DFT results

Crystal, Space group, Theory, Remark, Theoretical band gap [eV], observed
Mo2Y4Si3C3, "C2/c, No. 15", HSE06 hybrid DFT, -, 0.0, -
VAg2RbBr8, "P-1, No. 2", r²SCAN+rVV10, -, 0.1, -
Cd2BaLi2Ge2, "R-3m, No. 166", HSE06 hybrid DFT, -, 0.0, -
3R-TaSe2, R3m, HSE06 hybrid DFT, -, 0.5, "band gap 0 eV (a metal, no gap)"
Ra2IBrF2, "P4mm, No. 99", HSE06 hybrid DFT, -, 5.6, -
Ti5InTe8, "C2/m, No. 12", r²SCAN+rVV10, -, 0.0, -
Pu3As2N2, "C2/m, No. 12", HSE06 hybrid DFT, -, 0.0, -
VTaLi2Se4, "P-6m2, No. 187", HSE06 hybrid DFT, -, 0.0, -
AmCuOSe, "P4/nmm, No. 129", HSE06 hybrid DFT, -, 1.0, -
FeGeSe, "P21/c, No. 14", HSE06 hybrid DFT, -, 1.4, -
PdCa6Ge2, "P-62m, No. 189", r2SCAN meta-GGA, -, 0.0, -
ZrSmF7, "P21, No. 4", GW (G₀W₀@r²SCAN), 4f levels left out, 11.0, -
orthorhombic NH3BH3, -, HSE06 hybrid DFT, -, 7.4, -
GaPt5Mn2, "Pbam, No. 55", r2SCAN meta-GGA, -, 0.0, -
Sr4NiSb3O12, Im-3m, HSE06 hybrid DFT, -, 0.0, -
Y3Zr2N4, P-3m1, HSE06 hybrid DFT, -, 0.0, -